First-principles data

crystal	space group	system	method	remark	density of states within about 0.2 eV of the Fermi level [states/eV per atom]	spin polarisation near the Fermi level [%]	largest spin moment on one atom [μB]	expt.
FeC2N2S2	C2/m, #12	+0.75% uniaxial strain along [100]	LDA	not the ground state	0.637	-78.91	3.347	unstrained FeC2N2S2 (C2/m): ordered moment 4.95 μB (for Fe, 10 K, neutron powder diffraction)